First-principles data

Experimentally, VTe2 (C2/m) has a volume of 24.47 Å³/atom (diffraction). Within DFT-LDA, CdI2-type vanadium ditelluride (remark: doubtful) is found to have a cell volume per atom of 22.6 Å^3/atom.
Within GGA-PBEsol, MoW$_{4}$TaAs$_{6}$ [P3m1, No. 156] (+0.8% uniaxial strain along [0001]) is found to have a cell volume per atom of 17.1 Å^3/atom.
Sc2Bi2Sb2Te9 [Cm] was studied in PET-OMAD-S+D3(BJ) (machine-learned potential), where its cell volume per atom equals 29.5 Å^3/atom.
Within PET-MAD-S 1.6 (machine-learned potential), Hf$_{2}$ZnMgIr$_{4}$ [I4/mmm, No. 139] is found to have a cell volume per atom of 15.7 Å^3/atom.
Within PET-OMat-S (machine-learned potential), AuNiCr$_{2}$ [P4/mmm, No. 123] is found to have a cell volume per atom of 12.8 Å^3/atom.
Within r2SCAN meta-GGA, Rh$_{4}$TiHf$_{3}$Ge$_{4}$ [Pm, No. 6] is found to have a cell volume per atom of 16.0 Å^3/atom.
Ti$_{4}$ZrS$_{10}$ [P-3m1, No. 164] was studied in DFT-LDA, where its cell volume per atom equals 18.0 Å^3/atom.
Within SCAN, antifluorite magnesium germanide [Fm-3m, No. 225] (+2% biaxial strain in the (111) plane) is found to have a cell volume per atom of 22.2 Å^3/atom.
B$_{2}$PAs [P3m1, No. 156] was studied in GFN1-xTB (tight binding), where its cell volume per atom equals 12.5 Å^3/atom.
Experimentally, C2H7N3O2 (P-1) has a volume of 7.98 Å³/atom (293 K, diffraction). Within r2SCAN+D3(BJ), C$_{2}$H$_{7}$N$_{3}$O$_{2}$ [P-1, No. 2] is found to have a cell volume per atom of 7.6 Å^3/atom.
Experimentally, unstrained CaMoO4 (I41/a) has a volume of 12.98 Å³/atom (diffraction). Within GGA-PBEsol, scheelite-type calcium molybdate (+1.6% biaxial strain in the (100) plane) is found to have a cell volume per atom of 13.0 Å^3/atom.
Measurements on MgPSe3 (R-3) find a volume of 23.91 Å³/atom (diffraction). Within rev-vdW-DF2, MgPSe$_{3}$ [R-3, No. 148] is found to have a cell volume per atom of 23.8 Å^3/atom.